First-principles data

1. tetragonal HfO2 (hafnium oxide) (space group P4_2/nmc): GW (G₀W₀@PBE) computed smallest direct gap 6.431 eV; vs expt.: HfO2 (monoclinic, P21/c): smallest direct gap 5.61 eV (powder, 300 K, diffuse reflectance)
2. trigonal CdZnS2 (space group P3m1): PBE+D3+U computed smallest direct gap 1.460 eV
3. monoclinic GeCO4 (space group C2), at 5 GPa: RPBE computed smallest direct gap 3.080 eV
4. SnSiGe2 (space group P-4m2), +2% biaxial strain in the (001) plane, other dimensions held: PBE0 (remark: doubtful: the run may have ended in a false, metastable or unconverged electronic or spin state) computed smallest direct gap 0.376 eV
5. Ba3SrTe4 (space group Pm-3m), -1% uniaxial strain along [110]: HSE06@PBE computed smallest direct gap 2.137 eV
6. PbGe3Si2N8 (space group Pm), -3.6% uniaxial strain along [010], other dimensions held: PW91 computed smallest direct gap 1.181 eV
7. trigonal ScAlN2 (space group P3m1): GW (G₀W₀@LDA) computed smallest direct gap 4.518 eV
8. Ag2PbAsI (space group P3m1), +1.5% biaxial strain in the (0001) plane: SCAN computed smallest direct gap 0.765 eV
9. monoclinic In3BN4 (space group Cm): GW (G₀W₀@PBE) computed smallest direct gap 0.553 eV
10. trigonal Cd4Se3Te (space group P3m1): B3PW91 computed smallest direct gap 1.139 eV
11. monoclinic In4Al2P3Sb3 (space group Cm), on the lattice of In4Al2P3As3: r²SCAN computed smallest direct gap 0.751 eV
12. trigonal In3Ga4AlSe8 (space group P3m1): PBEsol+D3(BJ) computed smallest direct gap 0.550 eV